LDA gives Pb2TcO4 [I4/mmm] a volume of 13.5 Å³/atom.
MACE-MPA-0 (machine-learned potential) gives NbPt2Al5 [I4/mmm] a volume of 15.2 Å³/atom.
SevenNet-l3i5 (machine-learned potential) predicts that Ti4Ru5Al [P4/mmm] (-2.4% [100] uniaxial strain) has a volume of 14.3 Å³/atom.
PBEsol gives Hg2Cd4S2Te3Se [Cm] a volume of 30.1 Å³/atom.
In the lab, Ni (Fm-3m) shows a volume of 10.94 Å³/atom (293 K, diffraction). MEAM (force field) predicts that hcp Ni has a volume of 10.9 Å³/atom.
In experiments on As2S3 (P-1), the volume is 24.42 Å³/atom (diffraction). rev-vdW-DF2 gives anorpiment (As2S3) [P-1] a volume of 24.3 Å³/atom.
PBEsol gives BaMoCl6 [R-3] a volume of 27.6 Å³/atom.
PBEsol gives Ruddlesden–Popper Sr3V2O7 (+3.6% [100] uniaxial strain) (remark: doubtful) a volume of 12.3 Å³/atom.
PBEsol gives Ba3Tb2O5Cl2 [I4/mmm] (+1.2% biaxial strain in the (110) plane) a volume of 20.3 Å³/atom.
HSE03 predicts that Ag3CuSe2 [R32] (-1% biaxial strain in the (11-20) plane) has a volume of 21.4 Å³/atom.
rMS-RPBEl gives CsCl-type CoSi [Pm-3m] a volume of 10.7 Å³/atom.
r²SCAN predicts that ordered TiSbTe0.5Se0.5 [Imm2] (at 1 GPa) has a volume of 22.1 Å³/atom.
HSE06 gives LiHg2AlSe4 [I-4] a volume of 26.0 Å³/atom.
HSE12s gives W4PtGaS8 [F-43m] a volume of 17.9 Å³/atom.
PBEsol predicts that RbRhS2 [R-3m] has a volume of 20.4 Å³/atom.
MACE-MPA-0 (machine-learned potential) gives LiLa2AgO2Te2 [P-4m2] a volume of 22.0 Å³/atom.
Experimentally, NbF5 (C2/m) has a volume of 14.72 Å³/atom (diffraction). rev-vdW-DF2 gives NbF5 [P4/n] a volume of 13.9 Å³/atom.
r2SCAN+rVV10 predicts that Ti5Rh4Pt [P4/mmm] has a volume of 14.7 Å³/atom.
r²SCAN predicts that CaTiN2O8 [P-3] has a volume of 10.2 Å³/atom.
Measurements on unstrained Nb3Sn (Pm-3n) find a volume of 18.33 Å³/atom (diffraction). PBEsol gives A15 Nb3Sn [Pm-3n] (biaxially strained by +1% in the (001) plane) a volume of 18.3 Å³/atom.
PET-MAD-S 1.6 (machine-learned potential) gives ordered Ta0.25Nb0.75As0.5Sb0.5 [Cm] a volume of 19.4 Å³/atom.
LAK predicts that PdAuAg2 [P-3m1] has a volume of 22.3 Å³/atom.
PBEsol+U gives Cu2MnSiSSe3 [Cm] a volume of 20.6 Å³/atom.
PBEsol gives PdCu2Si [I-4m2] a volume of 12.4 Å³/atom.
PBEsol gives Cs2PdHgBr6 [I4/mmm] (-2% [100] uniaxial strain) a volume of 32.6 Å³/atom.
PET-OMat-S (machine-learned potential) predicts that Pt5NiCu4 [P4/mmm] has a volume of 13.7 Å³/atom.
PET-OMAD-S (machine-learned potential) predicts that ordered Hf0.125Zr0.875 [Immm] (biaxially strained by +2.4% in the (100) plane) has a volume of 22.8 Å³/atom.
r2SCAN+rVV10 predicts that monoclinic CoGe [C2/m] has a volume of 12.8 Å³/atom.
As measured, SO2 (Aea2) at ambient pressure has a volume of 18.45 Å³/atom (143 K, diffraction). HSE06+D3 predicts that SO2 [Aea2] (at 1 GPa) has a volume of 17.1 Å³/atom.
r²SCAN gives ordered Hf0.75Ti0.25O2 [R-3m] (at 8 GPa) a volume of 10.0 Å³/atom.
In experiments on AlSb (F-43m) at ambient pressure, the volume is 28.86 Å³/atom (diffraction). PBEsol gives AlSb [R-3m] (at 2 GPa) a volume of 21.6 Å³/atom.
r2SCAN+D3(BJ) predicts that C3IN [P21/m] (at 3 GPa) has a volume of 17.3 Å³/atom.